rhombohedral cadmium oxide (R3m, No. 160), -2% axial strain in the [0001] direction; B3LYP+SOC; volume: 16.7 Å^3/atom; vs observed: unstrained CdO (Fm-3m): volume = 12.95 Å³/atom (diffraction)
NaLuS2 (R-3m), -1.5% biaxial strain in the (0001) plane; AM05; volume: 21.0 Å^3/atom; vs observed: unstrained NaLuS2 (R-3m): volume = 21.49 Å³/atom (293 K, diffraction)
ZrZnCuIn (F-43m); HSE03; volume: 17.3 Å^3/atom
orthorhombic NbPd$_3$ (Fmmm, No. 69); PET-MAD-S 1.6 (machine-learned potential); volume: 15.3 Å^3/atom; vs observed: NbPd3 (I4/mmm): volume = 14.90 Å³/atom (diffraction)
NiCuZnAl (P4mm); PBEsol; volume: 12.1 Å^3/atom
In3GaP4 (P-4m2); vdW-DF2; volume: 26.9 Å^3/atom
rhombohedral Ga$_3$Al$_4$N$_7$ (R3m, No. 160); PBEsol; volume: 10.9 Å^3/atom
Sn2In2Te5 (Cm); HSE06; volume: 33.5 Å^3/atom
tetragonal Fe$_2$CuAl$_3$ (P4/mmm, No. 123), +0.75% axial strain in the [110] direction; PBEsol; volume: 11.9 Å^3/atom
orthorhombic SiSn (Pmma, No. 51), under 8 GPa; MACE-MPA-0 (machine-learned potential); volume: 24.7 Å^3/atom
orthorhombic InAl$_3$N$_4$ (Amm2, No. 38), (001) plane strained biaxially by +3%; PET-OMAD-S (machine-learned potential); volume: 11.9 Å^3/atom
trigonal Sn$_6$SiC (P3m1, No. 156); PBEsol; volume: 27.8 Å^3/atom
trigonal Al$_6$PAs$_4$Sb (P3m1, No. 156); r2SCAN; volume: 23.5 Å^3/atom
trigonal Na$_2$InScS$_4$ (P$\bar{3}$m1, No. 164); r2SCAN; volume: 20.8 Å^3/atom
orthorhombic Sr$_2$Au$_3$Ga (Pmm2, No. 25); LDA; volume: 23.8 Å^3/atom
orthorhombic Pt$_3$In (Cmmm, No. 65); PBEsol; volume: 16.0 Å^3/atom; vs observed: Pt3In (Pm-3m): volume = 15.86 Å³/atom (diffraction)
orthorhombic B$_5$N$_3$P$_2$ (Imm2, No. 44); mBEEF; volume: 7.9 Å^3/atom
tetragonal CoNi$_2$ (I4/mmm, No. 139), (001) plane strained biaxially by -1%; mBEEF; volume: 10.4 Å^3/atom
wurtzite GaP (P63mc); MS-B86bl; volume: 20.7 Å^3/atom; vs observed: GaP (F-43m): volume = 20.24 Å³/atom (diffraction)
hexagonal NaScTe$_2$ (P6$_3$/mmc, No. 194); BEEF-vdW; volume: 30.1 Å^3/atom
trigonal In$_5$AlP$_4$Sb$_2$ (P3m1, No. 156), -1.5% axial strain in the [1$\bar{1}$00] direction; r2SCAN+D3(BJ)-ATM+SOC; volume: 27.2 Å^3/atom
tetragonal CdHgS$_2$ (I$\bar{4}$2d, No. 122), (100) plane strained biaxially by +1%; PBEsol; volume: 25.1 Å^3/atom
trigonal cesium aluminum molybdate (P$\bar{3}$m1, No. 164); mBEEF; volume: 18.6 Å^3/atom; vs observed: volume = 17.87 Å³/atom (diffraction)
zinc-blende SiGe; r2SCAN; volume: 21.3 Å^3/atom
tetragonal TiNbGe$_2$As$_2$ (P4mm, No. 99); LDA; volume: 16.0 Å^3/atom
LaRh2B2P (I4/mmm); r2SCAN+D3(BJ)-ATM; volume: 15.0 Å^3/atom
tetragonal Y$_2$IrAgC (P4/mmm, No. 123); r2SCAN; volume: 19.4 Å^3/atom
orthorhombic Ba$_3$SSe$_2$ (Immm, No. 71); r2SCAN-L; volume: 35.0 Å^3/atom
orthorhombic Rh$_2$Ni$_2$Mg$_3$In (Fmmm, No. 69), (100) plane strained biaxially by -3%; r2SCAN; volume: 14.2 Å^3/atom
anti-ReO3 copper nitride; PET-OMAD-S (machine-learned potential); volume: 13.4 Å^3/atom; vs observed: volume = 13.87 Å³/atom (diffraction)
delafossite PdCoO2 (R-3m), +0.75% uniaxial strain along [1-100]; MACE-MPA-0 (machine-learned potential); volume: 11.0 Å^3/atom
monoclinic Mg$_2$BN$_2$Cl (C2/c, No. 15); PBEsol; volume: 14.9 Å^3/atom; vs observed: Mg2BN2Cl (Pbca): volume = 14.26 Å³/atom (diffraction)